Calculated properties

We ran rev-vdW-DF2 on zinc-blende mercuric telluride (-1% [111] uniaxial strain) and found that its strain energy per atom is 0.451 meV atom⁻¹ and its tension-positive uniaxial stress is -0.404 GPa.
We ran PBEsol on CoNi2Pt3Cu6 (space group C2/m) and found that its density of states N(E) averaged over approximately E_F ± 0.4 eV is 0.792 states/eV per atom, its near-E_F spin polarization is -41.83 %, its Hill shear modulus is 82.89 GPa, its Young's modulus (Voigt–Reuss–Hill average) is 219.8 GPa, its highest zone-center phonon frequency of the computed cell is 279.1 cm^-1 and its largest single-site spin moment (m_max) is 1.728 μ_B.
When Y2Co2In (space group Immm) is calculated with PBEsol+DMFT, the largest long-lived d-shell local moment in the paramagnetic state is 0.319 μ_B, the largest instantaneous d-electron local moment is 1.486 μ_B and the quasiparticle mass enhancement is 1.432.
Measurements on SrHfO3 (Pnma) find a band gap of 6.1 eV (film, spectroscopic ellipsometry). We ran HSE06 on SrHfO3 (strontium hafnium oxide) (space group R-3c) and found that its calculated E_g^dir is 5.803 eV.
When NbCoGa2 (space group P4/mmm) (in the VCoGa2 lattice) is calculated with r2SCAN (remark: without LO-TO splitting), the maximum zone-center phonon frequency (no LO-TO splitting) is 301 cm^-1.
We ran LDA on SrGeV2O8 (space group C2/m) and found that its formation enthalpy is -2.67 eV/atom.
When ScYPtGa (space group Amm2) is calculated with LDA, the density of states N(E) averaged over approximately E_F ± 0.2 eV is 0.733 states/eV per atom and the mean carrier speed at the Fermi energy is 3.164 10⁵ m/s.
We ran N12 on Na2MgSiSe4 (space group I-42m) and found that its effective mass of electrons is 0.20 m₀.
We ran vdW-DF2 on Tl3VS4 (space group I-43m) and found that its formation enthalpy is -0.86 eV/atom.
When Si4GeSn3 (space group Pmm2) is calculated with r2SCAN, the atomic volume is 25.5 Å3/atom.
We ran HSE06 on CuSc2O (space group R3m) (+3% isotropic strain within the (0001) plane) (remark: without LO-TO splitting) and found that its maximum zone-center phonon frequency (no LO-TO splitting) is 315 cm^-1.
We ran LDA on Cs2RbInF6 (space group R-3) and found that its calculated E_g^dir is 5.529 eV.
We ran PBEsol on Mg5S4Se (space group R3m) (remark: without LO-TO splitting) and found that its maximum zone-center phonon frequency (no LO-TO splitting) is 400 cm^-1.
When Mg2Cd3S5 (space group R3m) ((0001) biaxial strain, ε_∥ = +1.5%, ε_⊥ = 0) is calculated with AM05, the calculated E_g^dir is 1.723 eV.
We ran mBEEF on Ni3Ga2Al (space group P4/mmm) and found that its calculated band gap E_g is 0.00 eV.
We ran PBEsol on CaAu2In (space group P4/mmm) and found that its Debye characteristic temperature from elastic data is 179.5 K.
We ran HISS+SOC on BaRh2GeAs (space group I4mm) ((001) biaxial strain, ε_∥ = +3%, ε_⊥ = 0) and found that its calculated band gap E_g is 0.00 eV.
We ran MACE-MPA-0 (machine-learned potential) on ZnAlNO (space group Pmc21) and found that its atomic volume is 11.3 Å3/atom.
When Sr4HfGe3O12 (space group P-1) (in the Ca4HfGe3O12 lattice) is calculated with HLE17, the calculated E_g^dir is 3.133 eV.
We ran LDA on FeN (iron mononitride) (space group I4/mmm) and found that its density of states N(E) averaged over approximately E_F ± 0.4 eV is 1.246 states/eV per atom and its largest single-site spin moment (m_max) is 1.490 μ_B.
As measured, Si0.5Ge0.5 (alloy, amorphous) has an optical gap of 1.45 eV (film, hydrogenated a-Si,Ge:H, about 50 at.% Ge, glow discharge, Tauc plot). We ran r2SCAN on SiGe (space group R-3m) (+3% biaxial strain in the (11-20) plane, other dimensions held) and found that its calculated band gap E_g is 0.43 eV.
We ran Stillinger-Weber (force field) on Cd3Hg2Se4Te (space group Cm) and found that its atomic volume is 29.0 Å3/atom.
We ran r2SCAN on β-aluminium titanate and found that its atomic volume is 10.1 Å3/atom.
We ran r2SCAN on CaYSb (space group P4/nmm) and found that its formation enthalpy is -0.98 eV/atom.
We ran HSE06 on RbCu3S2 (space group C2/m) and found that its calculated band gap E_g is 1.52 eV.
We ran PBEsol on Ge3Si2 (space group R-3m) (+4.5% biaxial strain in the (0001) plane) and found that its atomic volume is 23.2 Å3/atom.
When Cd2Mg3ZnSe6 (space group P1) is calculated with MACE-MPA-0 (machine-learned potential), the formation enthalpy is -0.96 eV/atom.
We ran PBEsol on Cs3Au2Br (space group P4/mmm) and found that its static relative permittivity is 8.8.
We ran r2SCAN on Mg2Zn3Al (space group R-3m) (+0.8% isotropic strain within the (0001) plane) and found that its atomic volume is 16.8 Å3/atom.
When unstrained MgSe (zincblende, F-43m) is measured, the band gap is 4.0 eV. When B3 magnesium selenide (+1.6% isotropic strain within the (001) plane) is calculated with r2SCAN, the calculated E_g^dir is 3.222 eV.
When MgAg2GeS4 (space group I-4) is calculated with PET-OMAD-S (machine-learned potential), the atomic volume is 21.8 Å3/atom.
When SrCaNI (space group R-3m) is calculated with revTPSS, the calculated E_g^dir is 2.136 eV.